At the LDA level, ordered Sn0.5Ge0.25Si0.25 (C2/m, #12) shows a mean atomic volume of 26.2 Å³/atom.

According to r2SCAN, Ti3Al5 (Pmmm, #47) has a mean atomic volume of 15.8 Å³/atom.

According to SevenNet-0 (machine-learned potential), MgCu2SiTe3Se (Cm, #8) has a mean atomic volume of 26.8 Å³/atom.

At the PBEsol level, CaLaPd2As2 (P-3m1, #164) shows a mean atomic volume of 21.2 Å³/atom.

At the HSE06 level, Cu2ScAlSe4 (I-42m, #121) shows a mean atomic volume of 23.2 Å³/atom.

At the PBEsol level, Zn4SSe3 (P3m1) (-0.5% biaxial strain in the (0001) plane) shows a mean atomic volume of 21.4 Å³/atom.

According to HSE06, Mo2Sn3Si (Fmm2) has a mean atomic volume of 19.1 Å³/atom.

At the HISS level, ordered In0.5Ga0.5P0.5Sb0.5 (Pmm2, #25) shows a mean atomic volume of 26.6 Å³/atom.

At the r2SCAN level, Ca3W2As6 (I4/mmm, #139) shows a mean atomic volume of 24.7 Å³/atom.

According to OFR2, TaNbCo2Ge2 (P-4m2) has a mean atomic volume of 15.0 Å³/atom.

At the MS-PBEl level, Mg3Ir2RhIn3 (P-62m, #189) shows a mean atomic volume of 17.5 Å³/atom.

At the SevenNet-l3i5 (machine-learned potential) level, Pt2B (P4/mmm) shows a mean atomic volume of 13.4 Å³/atom.

At the PBEsol level, CsAlC2S6 (R-3, #148) shows a mean atomic volume of 23.7 Å³/atom.

According to r2SCAN, La2O3 (R-3c, #167) has a mean atomic volume of 17.6 Å³/atom. Experimentally, La2O3 (Ia-3) has a volume of 18.62 Å³/atom (diffraction).

At the PBEsol level, Ba (Cmcm, #63) shows a mean atomic volume of 58.2 Å³/atom. Measurements on Ba (Im-3m) find a volume of 63.44 Å³/atom (300 K, diffraction).

At the MACE-MPA-0 (machine-learned potential) level, ordered Ba0.75Sr0.25NiSi (I4mm, #107) shows a mean atomic volume of 26.7 Å³/atom.

According to PBEsol, HfCo2Ga (Fm-3m, #225) has a mean atomic volume of 13.2 Å³/atom.

At the PBEsol level, Ba4Cu3Au (P-6m2, #187) shows a mean atomic volume of 34.9 Å³/atom.

At the r2SCAN level, Nb3MoRu2 (P4/mmm, #123) shows a mean atomic volume of 16.1 Å³/atom.

At the PET-OMat-S (machine-learned potential) level, W2VC3 (Cm, #8) shows a mean atomic volume of 10.1 Å³/atom.

At the AFQMC level, B2 MgO shows a mean atomic volume of 9.1 Å³/atom. When MgO (Fm-3m) is measured, the volume is 9.34 Å³/atom (300 K, diffraction).

According to HSEsol, TiZn2Si (P4/mmm, #123) (-1% biaxial strain in the (001) plane) has a mean atomic volume of 13.6 Å³/atom.

According to HISS+SOC, MAX-phase Ta2GaC has a mean atomic volume of 14.0 Å³/atom.

At the PBEsol level, AgAlS2 (P3m1, #156) (+1.5% biaxial strain in the (11-20) plane) shows a mean atomic volume of 18.2 Å³/atom. As measured, unstrained AgAlS2 (P3m1) has a volume of 18.14 Å³/atom (diffraction).